compound  space group  functional  remark  result  lab value
Y2Ga2AlN5  R3m  r2SCAN  -  density 4.989 g/cm³; mean distance to the nearest neighbour 1.989 Å; lattice constant a 3.364 Å; lattice constant c 42.21 Å; mean distance from the Y site to its 4 nearest neighbours 2.197 Å  -
YAlSe3  R3m  HSE06+D3  -  density 4.732 g/cm³; mean distance to the nearest neighbour 2.639 Å; lattice constant a 3.868 Å; lattice constant c 28.66 Å; mean distance from the Y site to its 6 nearest neighbours 2.832 Å  -
Ta4GeSn3  P-43m  r2SCAN  -  density 8.178 g/cm³; mean distance to the nearest neighbour 2.583 Å; lattice constant a 6.162 Å; mean distance from the Ta site to its 4 nearest neighbours 2.672 Å  -
HfTh2O3I6  Cm  r²SCAN+D3(BJ)  -  density 7.363 g/cm³; mean distance to the nearest neighbour 2.686 Å; lattice constant a 6.785 Å; lattice constant b 11.75 Å; lattice constant c 8.519 Å; β of the conventional cell 105.4 °  -
Mg2ZnIn  Cmmm  r2SCAN  -  density 4.696 g/cm³; mean distance to the nearest neighbour 3.013 Å; lattice constant a 6.027 Å; lattice constant b 8.368 Å; lattice constant c 3.208 Å; mean distance from the Zn site to its 14 nearest neighbours 3.222 Å  -
Ti2Cu3  C2/m  r2SCAN  -  density 6.970 g/cm³; mean distance to the nearest neighbour 2.576 Å; lattice constant a 8.856 Å; lattice constant b 2.952 Å; lattice constant c 6.479 Å; β of the conventional cell 126.3 °  -
BaBi2O6  P-31m  r2SCAN  -  density 6.875 g/cm³; mean distance to the nearest neighbour 2.183 Å; lattice constant a 5.606 Å; lattice constant c 5.779 Å; mean distance from the Ba site to its 6 nearest neighbours 2.731 Å  a = 5.575, c = 5.738 Å (synchrotron powder XRD)
AlB2-type tantalum diboride  P6/mmm  r2SCAN  -  density 12.30 g/cm³; mean distance to the nearest neighbour 2.000 Å; lattice constant a 3.091 Å; lattice constant c 3.304 Å; mean distance from Ta to its 12 nearest neighbours 2.432 Å  density 12620 kg/m³ (hexagonal), a = 3.098, c = 3.225 Å (C32 (AlB2 type))
Na2InSbIBr5  P1  r2SCAN  -  density 3.872 g/cm³; mean distance to the nearest neighbour 2.905 Å; lattice constant a 7.493 Å; lattice constant b 7.544 Å; lattice constant c 8.133 Å; mean distance from I to its 4 nearest neighbours 3.199 Å  -
VNiSi  C2/m  r2SCAN  -  density 6.285 g/cm³; mean distance to the nearest neighbour 2.283 Å; lattice constant a 8.673 Å; lattice constant b 3.560 Å; lattice constant c 5.872 Å; β of the conventional cell 126.6 °  -
NbWCN  Pm  PBEsol  -  density 11.97 g/cm³; mean distance to the nearest neighbour 2.185 Å; lattice constant a 5.061 Å; lattice constant b 2.839 Å; lattice constant c 5.848 Å; β of the conventional cell 90.01 °  -
CsO2Cl  C2/c  PBEsol  doubtful  density 3.072 g/cm³; lattice constant a 7.438 Å; lattice constant b 7.659 Å; lattice constant c 8.041 Å; β of the conventional cell 109.0 °  -
La2Cu4Zn2GaSn  C222  r2SCAN  -  density 7.435 g/cm³; mean distance to the nearest neighbour 2.632 Å; lattice constant a 6.083 Å; lattice constant b 10.46 Å; lattice constant c 5.976 Å; mean distance from the Cu site to its 5 nearest neighbours 2.527 Å  -
MgCdPb2Sb4  I-4  r2SCAN  -  density 5.898 g/cm³; mean distance to the nearest neighbour 2.850 Å; lattice constant a 6.633 Å; lattice constant c 13.29 Å; mean distance from the Sb site to its 4 nearest neighbours 2.874 Å  -
SrYAgSeTe2  Cmcm  HSE06  -  density 5.914 g/cm³; mean distance to the nearest neighbour 2.836 Å; lattice constant a 4.393 Å; lattice constant b 14.55 Å; lattice constant c 10.87 Å; mean distance from Ag to its 4 nearest neighbours 2.721 Å  -
LaYGaZn  F-43m  r2SCAN  -  density 6.077 g/cm³; mean distance to the nearest neighbour 3.182 Å; lattice constant a 7.347 Å; mean distance from the Zn site to its 8 nearest neighbours 3.182 Å  -